formula; space group; system; functional; remark; net magnetization [μ_B/atom]; observed
RhNi; P-6m2; -; DFT-PBEsol; -; 0.7; -
(010)-oriented WMn surface; Cmm2; 6.4 Å thick layer; DFT-PBEsol; -; 0.6; -
(010)-oriented CrFeTe2 surface; Imm2; 11.4 Å thick layer; DFT (LDA); -; 1.6; -
Cs2MoTlF6; Fm-3m; (110) surface, 13.5 Å film; DFT (LDA); -; 0.3; -
Co; -; (0001)-cut slab, thickness of about 8 Å, with substitution of the outermost Co by Fe; DFT-PBE; -; 2.0; -
Ni2GeO4; Fd-3m; -; DFT-PBEsol; doubtful; 0.0; -
TiVO4; Cmmm; (010) surface, 9.8 Å film; DFT-PBEsol; -; 0.2; -
CoSnCl6; R3; sheet, 2 layers; DFT (LDA); -; 0.4; -
(110)-oriented CoAgAl2 surface; P4mm; 9.0 Å thick layer; DFT-PBE; -; 0.1; -
L10 NiFe; P4/mmm; -; DFT (r2SCAN); -; 1.7; Fe0.5Ni0.5 (alloy, Fm-3m): saturation moment per atom 1.69 μB (experimental value quoted from Swartzendruber et al.)
LiMnPO4; I-4; -; DFT (LDA); -; 0.7; -
Co3Ru; Pm-3m; -; DFT-PBE; -; 0.9; -